DFT results

formula; space group; system; experiment; method; remark; top zone-centre optical mode [cm^-1]
AgAuHgSiS₄; I4̄, No. 82; -; -; PET-OMAD-S (machine-learned potential); without LO-TO splitting; 482
Ga₄SeS₃; Pm, No. 6; -; -; PBEsol; without LO-TO splitting; 377
zinc-blende SiGe; -; -; Si0.5Ge0.5 (diamond-type random alloy, Fd-3m): highest zone-centre phonon = 490 cm⁻¹ (film, 300 K, Raman scattering); optB86b-vdW; without LO-TO splitting; 399
Mg₂GeSiO₆; Cc, No. 9; -; -; SevenNet-l3i5 (machine-learned potential); without LO-TO splitting; 977
MoS₂; -; atomically thin sheet; -; SevenNet-0+D3(BJ) (machine-learned potential); without LO-TO splitting; 429
Sc₂InGaN₄; R3̄m, No. 166; -; -; PBEsol; without LO-TO splitting; 629
InSbSe3; R3m; on the lattice of BiSbSe3; -; PBE+D3(BJ); without LO-TO splitting; 195
Mn₂STe; P3m1, No. 156; -; -; MACE-MPA-0 (machine-learned potential); without LO-TO splitting; 185